Computed values

Q: What does DFT-r2SCAN give for LT-zirconium(IV) molybdate ([001] axis strained by +2%, remaining dimensions unchanged) (remark: without LO-TO splitting)?
A: The maximum zone-center phonon frequency (no LO-TO splitting) is 1012 1/cm.

Task: estimate the DFT-HSE06 result for Ga2O3 (Pbcn) (+1% biaxial strain in the (100) plane).
Answer: calculated smallest valence-to-conduction band gap at the same k-point 4.299 eV
As measured, unstrained Ga2O3 (β, C2/m) has a smallest direct gap of 4.9 eV (ARPES).

Q: What does optPBE-vdW give for NaAuBaTeSe (P2, monoclinic)?
A: The ΔEf is -1.17 eV/atom.

Task: estimate the vdW-DF3-opt1 result for Ir2Bi2SeS (P21).
Answer: ΔEf -0.29 eV/atom

Task: estimate the DFT-r2SCAN result for ZrSn3S4Se4 (P3m1, trigonal).
Answer: electron band mass 0.49 m_e

Q: What does DFT-r2SCAN give for the cesium cadmium tin silicide Cs4Cd2SnSi (Amm2, orthorhombic)?
A: The electron band mass is 0.45 m_e.

Q: What does PBE0 give for the tin platinum sulfide SnPtS4 (P-3m1, trigonal) (at 1 GPa)?
A: The calculated smallest valence-to-conduction band gap at the same k-point is 2.836 eV.

Q: What does DFT-r2SCAN give for ScBiSbInO6 (R3, rhombohedral)?
A: The static εr is 13.4.

Q: What does vdW-DF-C09 give for the strontium lanthanum tantalum oxide Sr2LaTaO6 (R-3, rhombohedral)?
A: The electron band mass is 0.67 m_e.

Task: estimate the DFT-PBEsol result for yttrium orthotantalate (YTaO4) (I41/amd, tetragonal).
Answer: c13 86.15 GPa, c33 267.3 GPa, c44 29.85 GPa, Poisson's ratio (Hill) 0.359, polycrystalline longitudinal sound velocity 5.521 km/s and S-wave velocity of the polycrystalline material 2.586 km/s

Task: estimate the DFT-PBEsol result for TlAsTe2 (R3m, rhombohedral).
Answer: shear modulus (VRH average) 20.00 GPa, Young's modulus (Voigt–Reuss–Hill average) 51.27 GPa, c11 64.41 GPa, c12 25.20 GPa, c13 27.98 GPa and c33 61.34 GPa

Q: What does DFT-HSE06 give for the potassium lead thallium bromide KPbTlBr6 (P312, trigonal)?
A: The electron band mass is 0.96 m_e.

Task: estimate the SOGGA11 result for zinc-blende magnesium selenide (F-43m, cubic) (remark: without LO-TO splitting).
Answer: maximum zone-center phonon frequency (no LO-TO splitting) 254 1/cm

Task: estimate the DFT-r2SCAN result for ScPdIn5 (P4/mmm).
Answer: resistivity ρ at 300 K 16.9 μΩ-cm

Task: estimate the r2SCAN+D4 result for Mg2CdZn3Te6 (P3m1) (+2.4% biaxial strain in the (0001) plane).
Answer: lowest zone-center optical phonon frequency (negative if imaginary) 22.38 1/cm, ⟨ε∞⟩ 6.764 and directionally averaged long-wavelength refractive index 2.601

Task: estimate the DFT-r2SCAN result for the calcium aluminum gallium oxide Ca2Al7GaO14 (P1, triclinic).
Answer: calculated band-gap energy 4.55 eV

Task: estimate the DFT-r2SCAN result for Sc3AlSi2 (Immm).
Answer: cell volume per atom 18.8 Å³ per atom

Q: What does DFT-HSE06 give for the Al-Zn compound Al5Zn (P-6m2, hexagonal)?
A: The electronic density of states near the Fermi level (within about 0.2 eV) is 0.300 states/eV per atom.

Q: What does rVV10 give for moly disulfide (MoS2) (P63mc, hexagonal)?
A: The cell volume per atom is 18.3 Å³ per atom.
Measurements on MoS2 (R3m) find a volume of 17.68 Å³/atom (diffraction).

Task: estimate the AM05 result for MgCd4Se3Te2 (R3m, rhombohedral).
Answer: cell volume per atom 30.8 Å³ per atom

Q: What does DFT-PBEsol give for the rubidium potassium phosphide RbK2P (Fm-3m, cubic)?
A: The shear modulus (VRH average) is 9.44 GPa, the Young's modulus (Voigt–Reuss–Hill average) is 23.99 GPa, the c11 is 24.08 GPa, the c12 is 14.02 GPa and the c44 is 14.38 GPa.

Task: estimate the DFT-HSE06 result for the ruthenium zinc nickel phosphide Ru4Zn3NiP4 (P-43m, cubic).
Answer: bulk modulus K 194 GPa

Q: What does DFT-HSE06 give for CuScBiCrO6 (Cm, monoclinic)?
A: The net spin moment is 0.30 μ_B/atom.

Q: What does DFT-PBEsol give for the potassium lithium magnesium selenide KLiMgSe2 (I-4m2, tetragonal)?
A: The static εr is 11.1.

Q: What does DFT (LDA) give for B20 nickel monosilicide (biaxial ε∥ = -3%, (001) plane)?
A: The cell volume per atom is 10.7 Å³ per atom.
Experimentally, unstrained NiSi (Pnma) has a volume of 12.10 Å³/atom (diffraction).

Q: What does DFT-r2SCAN give for strontium dialuminate (SrAl4O7) (C2/c, monoclinic) (uniaxial strain ∥ [010]: +1%)?
A: The static εr is 7.3.

Task: estimate the DFT-r2SCAN result for the Hf-Cu-Zn compound HfCu4Zn (F-43m, cubic).
Answer: lattice constant a 6.846 Å, crystal density 10.31 g/cm³, mean nearest-neighbor separation 2.555 Å and average distance from Cu to its 6 nearest neighbors 2.420 Å

Task: estimate the DFT-PBEsol result for the V-Mn-Al compound VMn2Al (I4/mmm, tetragonal) (remark: doubtful).
Answer: net spin moment 0.49 μ_B/atom
In experiments on VMn2Al (full Heusler, Fm-3m), the saturation moment per atom is 0.485 μB (5 K, magnetisation).

Task: estimate the DFT-r2SCAN result for Cu7Al (Fm-3m).
Answer: crystal density 8.312 g/cm³, mean nearest-neighbor separation 2.554 Å, lattice constant a 7.224 Å and mean distance d_avg of the 12 nearest atoms from the Cu site 2.554 Å

Task: estimate the rSCAN result for m-gallium monotelluride (uniaxial strain ∥ [010]: +4.5%).
Answer: calculated smallest valence-to-conduction band gap at the same k-point 0.919 eV
When unstrained GaTe (monoclinic layered, C2/m) is measured, the band gap is 1.66 eV (photoluminescence).

Q: What does TASK give for lithium gallium diselenide (LiGaSe2) (I-42d, tetragonal)?
A: The calculated band-gap energy is 3.64 eV.
In the lab, it shows a band gap of 3.4 eV (powder, optical band gap).

Task: estimate the DFT-PBEsol result for the lanthanum iron antimonide LaFeSb2 (P4/nmm, tetragonal) (remark: not the ground state; doubtful).
Answer: cell volume per atom 23.3 Å³ per atom